## ordered inverse spinel dizinc titanate
PET-OMat-S (machine-learned potential) results
volume: 11.2 Å³ per atom
experimental value: volume 10.81 Å³/atom (diffraction)

## Co1 Mo1 Ni2 Si5 (Imm2)
PBEsol results
volume: 13.3 Å³ per atom

## N1 Sn1 Zr3 (Cmcm)
N12 results
volume: 17.8 Å³ per atom

## Ruddlesden–Popper Sr4Cr3O10, (001) in-plane biaxial strain of +1.6%
CHGNet 0.3.0 (machine-learned potential) results
remark: not the ground state
volume: 12.7 Å³ per atom

## Al1 Co1 Ge1 Sc2 (C2/m)
r2SCAN results
volume: 17.3 Å³ per atom

## Mn1 Pd6 Sc1 (P4/mmm)
PET-OMat-S (machine-learned potential) results
volume: 15.6 Å³ per atom

## CsBe4As2P (C2/m)
PBEsol results
remark: doubtful: it relaxed to a cell whose proportions differ from the given one's by over 8%
volume: 17.4 Å³ per atom

## Co1 Ni2 Pb1 (F-43m)
r2SCAN results
remark: doubtful
volume: 13.8 Å³ per atom

## MnFe (P-3m1)
PBEsol results
volume: 10.2 Å³ per atom

## ordered SrAl0.5Ga0.5SnH (P3m1)
MACE-MPA-0 (machine-learned potential) results
volume: 22.0 Å³ per atom

## Zn4S2SeTe (I-42m)
PET-MAD-S 1.6 (machine-learned potential) results
volume: 22.5 Å³ per atom

## ordered In0.2Ga0.8P0.2As0.8 (R3m), 4 GPa
GFN1-xTB (tight binding) results
volume: 22.6 Å³ per atom

## C4H12F4O2S2Pb2 (P-1), 4.5 GPa
r²SCAN+rVV10 results
volume: 9.5 Å³ per atom

## ordered In0.75Ga0.25Te0.25Se0.75 (R3m), uniaxial [11-20] strain of -0.8%
r²SCAN+D3(BJ) results
volume: 29.6 Å³ per atom

## Co1 Ir1 Lu2 (P4/mmm)
MS-PBEl results
volume: 18.2 Å³ per atom

## ordered Hf1.5Zr3Ti1.5FeSe2 (P31m), 1.5 GPa
PBEsol results
volume: 17.6 Å³ per atom

## Au1 Cl3 Mg1 (R-3)
PBEsol results
volume: 22.3 Å³ per atom

## Al3 Fe1 Sc4 (P4/mmm), (001) in-plane biaxial strain of +0.8%
OFR2 results
volume: 18.0 Å³ per atom

## Rh3 Sn1 Ta12 (Fm-3)
PET-OMat-S (machine-learned potential) results
volume: 17.6 Å³ per atom

## Mo6 Pb1 Sn1 (Pm-3), (001) in-plane biaxial strain of +1.5%
PBEsol results
volume: 16.8 Å³ per atom

## C9H14Cl6N2O4 (P21)
SevenNet-0+D3(BJ) (machine-learned potential) results
volume: 11.8 Å³ per atom
experimental value: volume 12.39 Å³/atom (293 K, diffraction)

## Au2Al3 (P-3m1)
r²SCAN+D3(BJ)+SOC results
volume: 17.3 Å³ per atom

## Hf7 N4 Ta1 (P3m1), (0001) in-plane biaxial strain of +1.6%
PET-OMat-S (machine-learned potential) results
volume: 15.6 Å³ per atom

## Co2 Fe1 Ni2 Pt1 (Amm2), Amm2-type order, 71% pairs of dissimilar atoms
r2SCAN results
volume: 11.8 Å³ per atom

## C18H8N4Te2 (C2/m)
rVV10 results
volume: 11.0 Å³ per atom

## Ag1 Fe2 Ga1 Te4 (Aem2)
PET-OMat-S (machine-learned potential) results
remark: not the ground state
volume: 30.0 Å³ per atom

## PdIn (Pm-3m), +2.4% biaxial strain in the (110) plane
PBEsol results
volume: 17.5 Å³ per atom

## LaY2Co2B2O3 (I4/mmm), -0.5% biaxial strain in the (001) plane
PBEsol results
volume: 12.2 Å³ per atom

## C6H4Br2O2S (Pc)
rVV10 results
volume: 13.3 Å³ per atom

## Co3 Fe1 Sc2 (R-3m)
SevenNet-l3i5 (machine-learned potential) results
volume: 13.7 Å³ per atom

## Cr1 Mg3 O6 (R3)
MS2 results
volume: 9.9 Å³ per atom

## Al1 Ga1 O7 Zn4 (P63/mmc)
MACE-MPA-0+D3(BJ) (machine-learned potential) results
volume: 11.2 Å³ per atom